VOBr, 2D form, +2% in-plane biaxial strain by r2SCAN → largest local magnetic moment (spin contribution) 1.553 Bohr magnetons, energy relative to the unstrained structure 8.134 meV/atom, avg. in-plane σ_2D (tension > 0) 2.969 N/m
Ti₂WHfO₈ (Cmmm, orthorhombic) by HSEsol → largest local magnetic moment (spin contribution) 0.603 Bohr magnetons
SrV2P4O14 (P-1), +1.5% uniaxial strain along [010] by HSE06 → largest local magnetic moment (spin contribution) 1.864 Bohr magnetons
VGaSr₃O₇ (I4mm, tetragonal) by r2SCAN → largest local magnetic moment (spin contribution) 0.000 Bohr magnetons
NbVLiO₄ (P4₃22, tetragonal) by r2SCAN (remark: not the ground state) → largest local magnetic moment (spin contribution) 1.962 Bohr magnetons
Fe₃Y₂Gd₂C₆ (R3̄m, rhombohedral) by PBE+U → largest local magnetic moment (spin contribution) 7.050 Bohr magnetons
Ni₄CaO₇ (C2/c, monoclinic) by r2SCAN → largest local magnetic moment (spin contribution) 1.750 Bohr magnetons
CoTi₂Si (F4̄3m, cubic), under biaxial strain of +2% in the (001) plane by LDA (VWN) → largest local magnetic moment (spin contribution) 1.288 Bohr magnetons
Co₃MnLi₄O₈ (R3̄m, rhombohedral) by PBE → largest local magnetic moment (spin contribution) 2.227 Bohr magnetons
Al₄Ni₁₅Cr (P4/mmm, tetragonal) by PBE → largest local magnetic moment (spin contribution) 1.460 Bohr magnetons
TlGd₂P₂ (Cmc2₁, orthorhombic) by PBE+U → largest local magnetic moment (spin contribution) 7.060 Bohr magnetons
CoCrSr₂O₆ (P4/mmm, tetragonal) by PBEsol (remark: doubtful) → largest local magnetic moment (spin contribution) 1.694 Bohr magnetons
Ni₂CoTeO₆ (R3, rhombohedral) by PBE → largest local magnetic moment (spin contribution) 2.463 Bohr magnetons
MnBaSb₂ (I4̄m2, tetragonal), 8 GPa by r2SCAN+rVV10 → largest local magnetic moment (spin contribution) 3.993 Bohr magnetons; vs expt.: MnBaSb2 (I4/mmm): ordered moment = 3.95 μB (for Mn, at 4 K, by neutron diffraction, on a single crystal)
GaCo₈Fe₄Si₃ (R3̄m, rhombohedral) by PBE → largest local magnetic moment (spin contribution) 2.840 Bohr magnetons
HfNiO₃ (R3c, rhombohedral), using the NiTiO₃ cell parameters by r2SCAN → largest local magnetic moment (spin contribution) 1.560 Bohr magnetons
Mn₉V₃O₁₆ (C2, monoclinic) by r2SCAN → largest local magnetic moment (spin contribution) 4.430 Bohr magnetons
Al₁₁ZnMn₄ (P4mm, tetragonal) by PBE → largest local magnetic moment (spin contribution) 2.190 Bohr magnetons
FeAs₂P₂ (C2/c, monoclinic) by PBE → largest local magnetic moment (spin contribution) 0.000 Bohr magnetons
rhombohedral CrBr₃ by PBE0 → largest local magnetic moment (spin contribution) 3.105 Bohr magnetons; vs expt.: ordered moment = 2.74 μB (rhombohedral layered, for Cr, 6 K, neutron powder diffraction)
VFe₂O₅ (Cmcm, orthorhombic) by PBE+U → largest local magnetic moment (spin contribution) 4.290 Bohr magnetons
spinel Cr₂CdS₄ (Fd3̄m, cubic), ferromagnetic (001) planes stacked antiferromagnetically by LDA → largest local magnetic moment (spin contribution) 2.637 Bohr magnetons, ΔE vs. ferromagnetic start 31.70 meV per Cr atom; vs expt.: Cr2CdS4 (normal cubic spinel, Fd-3m): ordered moment = 3 μB (single crystal, for Cr, 2 K, SQUID magnetometry)
Ni₇Gd₃P₄ (C2/m, monoclinic) by PBE+U → largest local magnetic moment (spin contribution) 6.890 Bohr magnetons
CoBiO₂S (Pmm2, orthorhombic), 4.5 GPa by optB88-vdW → largest local magnetic moment (spin contribution) 1.589 Bohr magnetons
InV₂O₄ (I4₁/amd, tetragonal) by PBE+U → largest local magnetic moment (spin contribution) 2.260 Bohr magnetons
CuBa₂B₆O₁₂ (R3̄, rhombohedral) by PBE → largest local magnetic moment (spin contribution) 0.646 Bohr magnetons
cubic spinel Cr₂CdO₄, ferromagnetic configuration by r2SCAN → largest local magnetic moment (spin contribution) 2.918 Bohr magnetons
FeCrTi₂O₆ (P1, triclinic) by r2SCAN → largest local magnetic moment (spin contribution) 3.590 Bohr magnetons
CoRb₂P₂O₇ (Cc, monoclinic) by r2SCAN → largest local magnetic moment (spin contribution) 2.670 Bohr magnetons
Mn₃LiCsO₆ (C2, monoclinic) by HSEsol → largest local magnetic moment (spin contribution) 3.687 Bohr magnetons
VPdRb₃O₄ (Cmcm, orthorhombic) by PBE+U → largest local magnetic moment (spin contribution) 1.750 Bohr magnetons
MnGeS2 (C2/m), -1.5% biaxial strain in the (001) plane, other dimensions held by WC → largest local magnetic moment (spin contribution) 4.093 Bohr magnetons